DFT results

Compound  Symmetry  Case  experiment  Functional  Remark  Result
hexagonal TaMoCN  No. 187  substitutional boron impurity at the carbon site, 25% B  -  WC  -  density of states within about 0.4 eV of the Fermi level 0.532 states/eV per atom
rhombohedral NaSn2As2  No. 166  (11-20) facet, 4.1 Å film  -  PBE  -  work function 4.22 eV
rosiaite (PbSb2O6)  -  neutral antimony monovacancy, 27-atom cell  -  PBE  -  mean outward shift of the defect site's first shell of neighbours 0.209 Å; largest shift of a host atom 0.270 Å
Nb6PbSi  Pm-3  -  -  LDA  doubtful: the average over energy may be far from the value at the Fermi level itself, and can even change the other way  density of states within about 0.4 eV of the Fermi level 0.974 states/eV per atom
zinc blende InP  No. 216  (110) facet, 12.6 Å film  ionisation energy 5.69 eV ((110) face, photothreshold)  PBE  -  ionization energy 5.19 eV
monoclinic InGa2Al2As2P3  No. 8  -  -  MACE-MPA-0 (machine-learned potential)  -  volume 22.9 Å³/atom
tetragonal Cu2TlSe2  No. 139  (101) facet, 3.7 Å film  -  PBEsol  doubtful  density of states within about 0.2 eV of the Fermi level 0.227 states/eV per atom
zinc-blende AlAs  F-43m  -  volume 22.67 Å³/atom (diffraction)  LDA  -  volume 22.4 Å³/atom
HfSeTe  -  substitutional antimony impurity at the selenium site in a sheet, 8.33% Sb  -  LDA  -  density of states within about 0.4 eV of the Fermi level 0.210 states/eV per atom
rhombohedral BiSbTe3  No. 160  2D sheet, 2 layers  -  PBE+D3(BJ)  -  theoretical smallest direct gap 0.493 eV
chalcopyrite ZnGeP2  -  -  formation enthalpy -96.7 kJ/mol  PBE  -  energy of formation -0.22 eV/atom
arsenopyrite (FeAsS)  -  (001) facet, 5.3 Å film  -  PBEsol  doubtful  work function 4.91 eV